First-principles data

compound	symmetry	case	theory	remark	result	expt.
rubidium iodide (RbI)	P63/mmc, No. 194	at 1 GPa, started as wurtzite	GGA-PBE	without LO-TO splitting	highest zone-center phonon frequency 92 cm⁻¹	RbI (Fm-3m): highest zone-centre phonon 76 cm⁻¹ (film, far-infrared transmission)
KScSn2O6	P4/mmm	-	LDA	-	calculated band gap 0.95 eV	-